{"formula": "(0001) alpha-quartz SiO₂ surface", "sg": "P3₂21, no. 154", "case": "d_slab = 9.1 Å", "xc": "TPSS", "calculated Eg^dir [eV]": 4.024, "lab value": "bulk SiO2 (P42/mnm): optical gap 8.75 eV (single crystal, 290 K, optical absorption threshold)"}